ZnCdTe2 (P-4m2), +3% uniaxial strain along [110] by r2SCAN-L → computed VBM–CBM gap 1.14 eV
Zr2PtNi (P2_1/m) by GGA-PBEsol → cell volume per atom 17.5 Å3/atom
Sr2MgCd3Sb2Bi2 (Cm) by GGA-PBEsol → cell volume per atom 30.5 Å3/atom
CrB2 (R-3m) by rMS-RPBEl → N(E) within ~0.2 eV of EF 0.373 states/eV per atom
VNiSi (P6_3/mmc) by rSCAN → N(E) within ~0.2 eV of EF 0.878 states/eV per atom
Ni3FeS4 (I-42m) by r²SCAN → N(E) within ~0.2 eV of EF 0.907 states/eV per atom
Ba2LaNbO6 (C2/m) by HSE → computed Eg (direct) 4.753 eV
NbMo2Mn6Si3 (C2/m) by SevenNet-l3i5 (machine-learned potential) → cell volume per atom 12.5 Å3/atom
Hf2TiCrN4 (Cmmm) by r²SCAN (remark: doubtful) → cell volume per atom 10.6 Å3/atom
Ba3SrO4 (Amm2) by MACE-MPA-0 (machine-learned potential) → formation enthalpy -2.61 eV per atom
cubic perovskite SrTaO3 (Pm-3m) by RPA@r2SCAN → formation enthalpy -3.08 eV per atom
Fe3Pt2Ni (C2/m) by GGA-PBEsol → lowest zone-center optical phonon frequency (negative if imaginary) 75.44 cm^-1
C4H10F4SiS2 (P2_1/c) by rVV10 → isotropic shear modulus μ (Hill approximation) 4.82 GPa, Hill-averaged Young's modulus 13.03 GPa, Poisson's ratio νH in the Hill approximation 0.351
Fe2Rh5Ni (I4/mmm) by r²SCAN (remark: doubtful) → magnetic moment per atom 0.00 Bohr magnetons per atom
CTe2 (P42/mnm) by rVV10 → reciprocal of the direction-averaged inverse hole effective mass 0.400 m₀
CdIn2HfO6 (P-6m2) by r2SCAN+rVV10 → N(E) within ~0.2 eV of EF 0.104 states/eV per atom
Au3Cu (Pm-3m), +2% biaxial strain parallel to (111) by r²SCAN → computed VBM–CBM gap 0.00 eV [observed: unstrained Au3Cu (ordered L1_2, Pm-3m): band gap = 0 eV (metallic, no gap)]
LiZrCoSi (F-43m) by HSE (remark: without LO-TO splitting) → ω_max(Γ) 488 cm^-1
FeGe2SeTe2 (Immm) by HSE (remark: not the ground state) → magnetic moment per atom 0.67 Bohr magnetons per atom
trigonal Se (P3121) by LDA (remark: doubtful: it relaxed to a cell whose proportions differ from the given one's by over 8%) → cell volume per atom 22.9 Å3/atom [observed: volume = 26.10 Å³/atom (diffraction)]
LiGe2P3 (Cc) by PET-OMat-S (machine-learned potential) → cell volume per atom 20.8 Å3/atom
BaOsPtO6 (P-31c) by MACE-MPA-0 (machine-learned potential) → cell volume per atom 15.9 Å3/atom
HfS2 (R-3m) by r²SCAN → computed VBM–CBM gap 1.46 eV [observed: HfS2 (P-3m1): band gap = 2.06 eV (an indirect gap, at 20 K, by optical transmittance and thermoreflectance, on a single crystal)]
NbCr6Mo (P4/mmm) by r²SCAN → N(E) within ~0.2 eV of EF 0.503 states/eV per atom
V3B4 (Immm), +3% uniaxial deformation along [001] by GGA-PBEsol → computed VBM–CBM gap 0.00 eV
CuAl2-type FeGe2 by WC → magnetic moment per atom 0.39 Bohr magnetons per atom
Hf2Ga3 (P-1) by r²SCAN → ρ_calc 10.53 g/cm³, ⟨dNN⟩ 2.729 angstrom, lattice parameter along the a axis 3.736 angstrom, length of lattice vector b 5.218 angstrom, lattice constant c 5.284 angstrom, mean distance between the hafnium site and the 9 closest atoms 2.924 angstrom
Sr2CaRuO6 (I4/m), -2.4% biaxial strain parallel to (001) by GGA-PBEsol → magnetic moment per atom 0.20 Bohr magnetons per atom
InLiS (R-3m) by PET-OMat-S (machine-learned potential) → lowest zone-center optical phonon frequency (negative if imaginary) -192.5 cm^-1
beta-Mn2V2O7, ε_biax = -2.4% in the (001) plane, all other strains zero by r2SCAN+rVV10 → magnetic moment per atom 0.91 Bohr magnetons per atom
IrRu5 (Cmmm) by MACE-MPA-0 (machine-learned potential) → cell volume per atom 14.1 Å3/atom
La2PdSb2 (P6_3/mmc), under 1.5 GPa pressure by r2SCAN+rVV10 → computed VBM–CBM gap 0.00 eV